{"compound": "berndtite (tin disulfide)", "space_group": "P-3m1", "method": "GW (G0W0 from PBE)", "computed smallest valence-to-conduction band gap at the same k-point [eV]": 2.425, "experimental value": "smallest direct gap = 2.88 eV (optical measurement)"}
{"compound": "rock-salt NaBr", "space_group": "Fm-3m", "method": "PBEsol", "bulk modulus K [GPa]": 22, "experimental value": "bulk modulus = 20.3 GPa (isothermal, static compression)"}